Calculated properties

Within GGA-PBEsol, Heusler TiNi2Ga (space group Fm-3m) is found to have a density of 7.963 g/cm³, a mean distance to the nearest neighbour of 2.515 Å, a lattice constant a of 5.809 Å and a mean distance from the Ti site to its 8 nearest neighbours of 2.515 Å. Experiment gives it a = 5.88 Å (diffraction).